compound	space group	system	lab value	method	remark	result
Au2Br3IRb6	C2, monoclinic	-	-	DFT-r2SCAN	-	volumetric mass density 4.068 g/cm3; average nearest-neighbor distance ⟨dNN⟩ 3.457 Å; lattice parameter along the a axis 8.602 Å; unit cell dimension b 14.92 Å; unit-cell edge length c 8.595 Å; cell angle beta (conventional cell) 109.6 °
Ge2InO7Y	C2, monoclinic	-	-	DFT-PBEsol	-	formation energy per atom -2.18 eV atom⁻¹
AgAuGe2La	I-4m2, tetragonal	-	-	DFT-r2SCAN	-	formation energy per atom -0.59 eV atom⁻¹
Cd2MgS6Zn3	Pmm2, orthorhombic	-	-	DFT-r2SCAN	-	lowest optical phonon frequency at Γ (imaginary shown as negative) 41.58 cm⁻¹; lattice thermal conductivity at 300 K, averaged over x, y and z 8.910 W/m·K; direction-averaged lattice contribution to the thermal conductivity at 300 K with every element isotopically pure 9.297 W/m·K
Rh2Sn3Ge	Fmm2	-	-	DFT-r2SCAN	-	average volume per atom 18.8 Å³/atom
SrLu2S2H4	I4/mmm	-	-	SOGGA	-	elastic tensor component C44 60.09 GPa; Poisson's ratio from the Hill-averaged bulk and shear moduli 0.202; longitudinal sound speed in the polycrystalline material 4.871 km s⁻¹; shear sound speed (polycrystalline) 2.978 km s⁻¹; Debye temperature derived from elastic moduli 406.5 K
Cl6CsNb	R-3, rhombohedral	-	-	DFT (LDA)	without LO-TO splitting	top zone-centre optical mode 367 cm⁻¹
cubic perovskite BaMoO3	Pm-3m, cubic	+1% uniaxial strain along [001]	-	HSE12s	-	average volume per atom 12.8 Å³/atom
CaO2Tl2	R-3m, rhombohedral	-	-	rev-vdW-DF2	-	elastic tensor component C33 41.16 GPa; elastic tensor component C44 12.17 GPa; Poisson's ratio from the Hill-averaged bulk and shear moduli 0.270
MoSiV	Ima2, orthorhombic	on the lattice of TiMoSi	-	TM	-	electronic density of states near the Fermi level (within about 0.2 eV) 1.002 states/eV per atom
GaSnTi2	I-4m2, tetragonal	-	-	DFT-r2SCAN	-	ρλ figure of merit for basal-plane transport 14.45 10⁻¹⁶ Ω m²; product of resistivity and electron mean free path along the c direction 15.05 10⁻¹⁶ Ω m²
InMgNi2	P6_3/mmc, hexagonal	-	-	DFT-r2SCAN	-	average volume per atom 15.0 Å³/atom
Sr2Mg2SiGe	P4mm	-1.5% uniaxial strain along [110]	-	optB88-vdW	-	electronic density of states near the Fermi level (within about 0.2 eV) 0.108 states/eV per atom; total energy per atom referenced to zero strain 1.531 meV/atom; σ_uniaxial (tensile > 0) -1.183 GPa
RhSnV	F-43m, cubic	-	-	PET-OMAD-S (machine-learned potential)	-	B0 155 GPa
CoRuScZr	P4mm, tetragonal	-2.4% biaxial strain in the (100) plane	-	PET-OMat-S (machine-learned potential)	-	average volume per atom 15.9 Å³/atom
Br5H2Sc	P1, triclinic	-	-	MGGAC	doubtful	CBM effective mass 1.89 mₑ
O6PbPtW	P312, trigonal	-	-	DFT-PBEsol	-	lowest optical phonon frequency at Γ (imaginary shown as negative) 58.64 cm⁻¹; direction-averaged optical dielectric constant 6.944; directionally averaged long-wavelength refractive index 2.635
Br2La	R3m, rhombohedral	-	Br2La (P63/mmc): volume = 33.71 Å³/atom (diffraction)	vdW-DF3-opt1	-	average volume per atom 32.5 Å³/atom
Pb2Rb2S3	C2/m, monoclinic	-	-	BEEF-vdW	-	average volume per atom 35.8 Å³/atom
Al5AsNb3	C2, monoclinic	-	-	PET-OMat-S (machine-learned potential)	-	lowest optical phonon frequency at Γ (imaginary shown as negative) 95.43 cm⁻¹
Sc5YN6	P2/m	-	-	DFT-r2SCAN	-	direction-averaged hole mass mh (harmonic mean) 0.350 mₑ; Voigt–Reuss–Hill shear modulus 156.1 GPa; Hill-averaged Young's modulus 372.3 GPa; Poisson's ratio from the Hill-averaged bulk and shear moduli 0.193; longitudinal sound speed in the polycrystalline material 9.459 km s⁻¹
CsKSe	P4_2/mmc, tetragonal	on the lattice of CsKS	-	SG4	without LO-TO splitting	top zone-centre optical mode 137 cm⁻¹
GaMgNi2	P6_3/mmc, hexagonal	-	-	DFT-r2SCAN	-	formation energy per atom -0.27 eV atom⁻¹
ordered Ga0.5Al0.5Sb	P3m1, trigonal	-1% uniaxial strain along [0001]	-	DFT-PBEsol	-	total energy per atom referenced to zero strain 1.089 meV/atom; σ_uniaxial (tensile > 0) -1.041 GPa
GaPd	Pm-3m, cubic	-	GaPd (P213): volume = 14.68 Å³/atom (295 K, diffraction)	TM	-	average volume per atom 14.3 Å³/atom
SrGa5	P6/mmm	-	-	MACE-MPA-0 (machine-learned potential)	-	average volume per atom 21.9 Å³/atom
La4OSe3	Pm-3m, cubic	-	-	DFT-PBEsol	-	shear sound speed (polycrystalline) 2.523 km s⁻¹; Debye temperature derived from elastic moduli 285.8 K
AuGeLi2	F-43m, cubic	-	-	optB86b-vdW	-	electronic density of states near the Fermi level (within about 0.2 eV) 0.264 states/eV per atom; average band velocity magnitude at EF 9.509 10⁵ m/s
ZnZrF6	R-3	+1.6% uniaxial strain along [0001]	-	HSE06+BSE	-	binding energy Eb of the lowest-energy direct exciton 2.654 eV; E_opt (first bright exciton) 6.573 eV; refractive index at λ = 589 nm from the Bethe–Salpeter equation 1.531
AsGa3InP3	R3m, rhombohedral	-1.5% biaxial strain in the (0001) plane	-	GFN1-xTB (tight binding)	-	average volume per atom 22.9 Å³/atom
CuCoZnGa	F-43m	-	-	DFT-PBEsol	-	elastic tensor component C12 156.7 GPa; elastic tensor component C44 106.1 GPa; maximum site-projected spin moment 0.330 μB; Poisson's ratio from the Hill-averaged bulk and shear moduli 0.382
As2CrCu3	P-4m2, tetragonal	-	-	r2SCAN+SOC	-	magnetic moment per atom 0.42 μ_B/atom